Computed values

Compound & Space group & Case & Method & Calculated Eg [eV] & lab value \\
\hline
YNi4B & P6/mmm & biaxially strained by +3.6% in the (10-10) plane & DFT (LDA) & 0.00 & unstrained YNi4B (P6/mmm): band gap = 0 eV (a metal, no gap) \\